Computed values

Task: estimate the r2SCAN result for AlScZn4O7 [P6_3/mmc, no. 194].
Answer: unit cell dimension a 3.224 Å, unit cell dimension c 32.73 Å, ρ_calc 5.023 g/cm^3 and mean nearest-neighbor separation 1.950 Å
Experimentally, it has a = 3.243, c = 32.55 Å ((1,4)-type).

Q: What does r2SCAN give for ordered Zr2Te2.5S0.5 [C2/m, no. 12] ((010) plane strained biaxially by +1.5%)?
A: The unit cell dimension a is 17.81 Å, the unit-cell edge length b is 3.880 Å, the unit cell dimension c is 8.132 Å, the ρ_calc is 6.263 g/cm^3, the mean nearest-neighbor separation is 2.736 Å and the d_min(S–first shell) is 2.518 Å.

Q: What does rev-vdW-DF2 give for GeSb2S4 [R3m, no. 160] ((0001) plane strained biaxially by +0.8%)?
A: The unit cell dimension a is 3.893 Å, the unit cell dimension c is 37.40 Å, the ρ_calc is 4.509 g/cm^3, the mean nearest-neighbor separation is 2.668 Å, the d_min(S–first shell) is 2.536 Å and the longest S–X distance (X = first-shell neighbor) is 2.922 Å.

Q: What does r2SCAN+D3(BJ) give for C10H16N4O4 [P2_1/c, no. 14] (under 1 GPa pressure)?
A: The unit cell dimension a is 4.875 Å, the unit-cell edge length b is 22.48 Å, the unit cell dimension c is 6.902 Å, the ρ_calc is 1.440 g/cm^3, the mean nearest-neighbor separation is 1.115 Å and the d_min(N–first shell) is 1.031 Å.

Task: estimate the PBEsol result for Al3Ni2Ru4Ti3 [P-3m1, no. 164].
Answer: unit cell dimension a 4.221 Å, unit cell dimension c 10.33 Å, ρ_calc 7.777 g/cm^3 and mean nearest-neighbor separation 2.549 Å

Q: What does r2SCAN give for Ni5Ba6O15 [R32, no. 155] (under 3 GPa pressure)?
A: The unit cell dimension a is 9.832 Å, the unit cell dimension c is 12.65 Å, the ρ_calc is 6.383 g/cm^3, the mean nearest-neighbor separation is 2.024 Å, the d_min(Ba–first shell) is 2.538 Å and the longest Ba–X distance (X = first-shell neighbor) is 2.996 Å.
Experimentally, Ni5Ba6O15 (R32) at ambient pressure has a = 9.889, c = 12.867 Å (single crystal, single-crystal X-ray diffraction).

Q: What does HSE06 give for Al4Ga3P6As [R3m, no. 160] ((0001) plane strained biaxially by +2.4%)?
A: The unit cell dimension a is 3.973 Å, the unit cell dimension c is 65.89 Å, the ρ_calc is 3.196 g/cm^3, the mean nearest-neighbor separation is 2.378 Å, the d_min(As–first shell) is 2.442 Å and the longest As–X distance (X = first-shell neighbor) is 2.454 Å.

Task: estimate the r2SCAN result for Sn4Ge2Se3Te3 [P2/m, no. 10] ((001) plane strained biaxially by +1%).
Answer: unit cell dimension a 7.459 Å, unit-cell edge length b 4.326 Å, unit cell dimension c 10.46 Å, ρ_calc 6.099 g/cm^3, mean nearest-neighbor separation 2.990 Å and d_min(Sn–first shell) 3.005 Å

Task: estimate the HSE06+D3 result for Ga3Se2S [P3m1] (at 4 GPa).
Answer: unit cell dimension a 3.631 Å, unit cell dimension c 22.59 Å, ρ_calc 5.141 g/cm^3, mean nearest-neighbor separation 2.382 Å, d_min(S–first shell) 2.330 Å and longest S–X distance (X = first-shell neighbor) 2.330 Å

Q: What does rVV10 give for C11H20N2O3 [P1, no. 1]?
A: The unit cell dimension a is 5.895 Å, the unit-cell edge length b is 6.950 Å, the unit cell dimension c is 7.651 Å, the ρ_calc is 1.287 g/cm^3 and the mean nearest-neighbor separation is 1.136 Å.
Measurements on it find a = 6.006, b = 6.878, c = 7.972 Å (single crystal, 298 K, single-crystal X-ray diffraction, on the paper's own axes).

Task: estimate the r2SCAN result for SnCuLa3Se7 [P6_3, no. 173].
Answer: unit cell dimension a 10.76 Å, unit cell dimension c 6.377 Å, ρ_calc 5.978 g/cm^3 and mean nearest-neighbor separation 2.585 Å
In experiments on it, a = 10.721, c = 6.277 Å (hexagonal) and the density is 6.1208 g/cm³ (hexagonal, calculated from X-ray cell).

Q: What does r2SCAN give for Ta5Mo [P-3m1]?
A: The unit cell dimension a is 4.639 Å, the unit cell dimension c is 5.680 Å, the ρ_calc is 15.70 g/cm^3 and the mean nearest-neighbor separation is 2.820 Å.

Q: What does r2SCAN give for FeMn [P-3m1, no. 164]?
A: The unit cell dimension a is 3.830 Å, the unit cell dimension c is 4.833 Å, the ρ_calc is 8.988 g/cm^3 and the mean nearest-neighbor separation is 2.280 Å.

Task: estimate the r2SCAN result for AlKTe2 [C2/c, no. 15].
Answer: unit cell dimension a 9.086 Å, unit cell dimension c 6.744 Å, ρ_calc 3.579 g/cm^3, mean nearest-neighbor separation 2.857 Å, angle β between the conventional lattice vectors a and c 122.0 ° and min. NN distance for Al 2.634 Å

Q: What does r2SCAN give for In3As2Sb [Immm, no. 71] ((001) plane strained biaxially by +3%)?
A: The unit cell dimension a is 4.153 Å, the unit-cell edge length b is 6.026 Å, the unit cell dimension c is 12.23 Å, the ρ_calc is 6.681 g/cm^3, the mean nearest-neighbor separation is 2.848 Å and the d_min(As–first shell) is 2.792 Å.

Q: What does r2SCAN give for W2Sc2BC2 [P1, no. 1] ((001) plane strained biaxially by +0.8%)?
A: The unit cell dimension a is 5.803 Å, the unit-cell edge length b is 6.431 Å, the unit cell dimension c is 6.386 Å, the ρ_calc is 8.632 g/cm^3, the mean nearest-neighbor separation is 2.153 Å and the d_min(C–first shell) is 2.042 Å.

Q: What does r2SCAN give for Al5Cu4Rh [C2/m, no. 12]?
A: The unit cell dimension a is 12.08 Å, the unit-cell edge length b is 4.031 Å, the unit cell dimension c is 6.793 Å, the ρ_calc is 5.875 g/cm^3, the mean nearest-neighbor separation is 2.459 Å and the angle β between the conventional lattice vectors a and c is 122.8 °.

Task: estimate the PBEsol result for FePd3Co2 [Pmm2, no. 25] (-0.5% axial strain in the [001] direction).
Answer: unit cell dimension a 2.658 Å, unit-cell edge length b 3.604 Å, unit cell dimension c 8.086 Å, ρ_calc 10.57 g/cm^3, mean nearest-neighbor separation 2.538 Å and d_min(Co–first shell) 2.498 Å

Q: What does HSE06 give for Zn4Cd3SSe6 [Cm, no. 8] (-0.75% axial strain in the [010] direction)?
A: The unit cell dimension a is 13.75 Å, the unit-cell edge length b is 4.082 Å, the unit cell dimension c is 12.49 Å, the ρ_calc is 5.261 g/cm^3, the mean nearest-neighbor separation is 2.483 Å and the d_min(Se–first shell) is 2.455 Å.

Task: estimate the r2SCAN result for LiAu3La4 [Pmm2, no. 25].
Answer: unit cell dimension a 4.007 Å, unit-cell edge length b 4.847 Å, unit cell dimension c 11.56 Å, ρ_calc 8.533 g/cm^3 and mean nearest-neighbor separation 3.084 Å

Task: estimate the PBEsol result for Nb5CrMn4 [P4/mmm].
Answer: unit cell dimension a 3.035 Å, unit cell dimension c 15.19 Å, ρ_calc 8.739 g/cm^3, mean nearest-neighbor separation 2.625 Å, d_min(Cr–first shell) 2.636 Å and longest Cr–X distance (X = first-shell neighbor) 2.636 Å

Task: estimate the HSE06+D3 result for AlYCl6 [C2, no. 5] ((001) plane strained biaxially by -2%).
Answer: unit cell dimension a 6.313 Å, unit-cell edge length b 10.94 Å, unit cell dimension c 6.442 Å, ρ_calc 2.599 g/cm^3, mean nearest-neighbor separation 2.362 Å and d_min(Cl–first shell) 2.318 Å

Q: What does HSE06 give for MgGeZnSe3 [P3m1] (at 0.5 GPa)?
A: The unit cell dimension a is 3.874 Å, the unit cell dimension c is 9.444 Å, the ρ_calc is 5.401 g/cm^3, the mean nearest-neighbor separation is 2.715 Å, the d_min(Mg–first shell) is 2.731 Å and the longest Mg–X distance (X = first-shell neighbor) is 2.734 Å.

Task: estimate the r2SCAN result for NiLa2Sb [Pnma, no. 62] (+2% axial strain in the [001] direction).
Answer: unit cell dimension a 8.228 Å, unit-cell edge length b 4.564 Å, unit cell dimension c 11.98 Å, ρ_calc 6.768 g/cm^3, mean nearest-neighbor separation 2.729 Å and d_min(La–first shell) 2.733 Å
Measurements on NiLa2Sb (Pnma) find a = 8.256, b = 4.522, c = 11.955 Å (powder and single-crystal X-ray diffraction, on the paper's own axes).

Q: What does r2SCAN give for Mo4Ti3 [I4/mmm, no. 139] (under 2.5 GPa pressure)?
A: The unit cell dimension a is 3.129 Å, the unit cell dimension c is 22.52 Å, the ρ_calc is 7.941 g/cm^3, the mean nearest-neighbor separation is 2.693 Å, the d_min(Mo–first shell) is 2.667 Å and the longest Mo–X distance (X = first-shell neighbor) is 3.297 Å.

Q: What does PBEsol give for Ni3Fe2Mn2 [R3m, no. 160] (under 15 GPa pressure)?
A: The unit cell dimension a is 2.389 Å, the unit cell dimension c is 41.42 Å, the ρ_calc is 9.672 g/cm^3, the mean nearest-neighbor separation is 2.378 Å, the d_min(Fe–first shell) is 2.349 Å and the longest Fe–X distance (X = first-shell neighbor) is 2.409 Å.

Task: estimate the r2SCAN result for SrLi2K2P2 [R-3m, no. 166].
Answer: unit cell dimension a 4.503 Å, unit cell dimension c 35.55 Å, ρ_calc 1.929 g/cm^3, mean nearest-neighbor separation 2.872 Å, d_min(K–first shell) 3.246 Å and longest K–X distance (X = first-shell neighbor) 3.260 Å

Q: What does HSE06 give for Li4Ba2SrCaP4 [C2/m] (-0.75% uniaxial strain along [100])?
A: The unit cell dimension a is 17.81 Å, the unit-cell edge length b is 4.422 Å, the unit cell dimension c is 7.653 Å, the ρ_calc is 3.372 g/cm^3, the mean nearest-neighbor separation is 2.751 Å and the d_min(Li–first shell) is 2.510 Å.

Q: What does r2SCAN give for SnCo2Zr2 [P4/mbm, no. 127] (+3% axial strain in the [001] direction)?
A: The unit cell dimension a is 7.079 Å, the unit cell dimension c is 3.372 Å, the ρ_calc is 8.236 g/cm^3, the mean nearest-neighbor separation is 2.638 Å, the d_min(Zr–first shell) is 2.643 Å and the longest Zr–X distance (X = first-shell neighbor) is 2.708 Å.

Task: estimate the r2SCAN result for Al2Ga2Lu [I4/mmm, no. 139] ((001) plane strained biaxially by +2%).
Answer: unit cell dimension a 4.139 Å, ρ_calc 6.536 g/cm^3, mean nearest-neighbor separation 2.623 Å, d_min(Ga–first shell) 2.403 Å, longest Ga–X distance (X = first-shell neighbor) 2.574 Å and out-of-plane strain normal to (001) -1.761 %

Task: estimate the r2SCAN result for InAu [Pnma, no. 62] (+2.4% axial strain in the [100] direction).
Answer: unit cell dimension a 7.021 Å, unit-cell edge length b 3.862 Å, unit cell dimension c 6.294 Å, ρ_calc 12.13 g/cm^3, mean nearest-neighbor separation 2.814 Å and d_min(Au–first shell) 2.814 Å

Q: What does r2SCAN give for AlCoGe [Pnma, no. 62]?
A: The unit cell dimension a is 7.738 Å, the unit-cell edge length b is 3.937 Å, the unit cell dimension c is 5.587 Å, the ρ_calc is 6.186 g/cm^3 and the mean nearest-neighbor separation is 2.369 Å.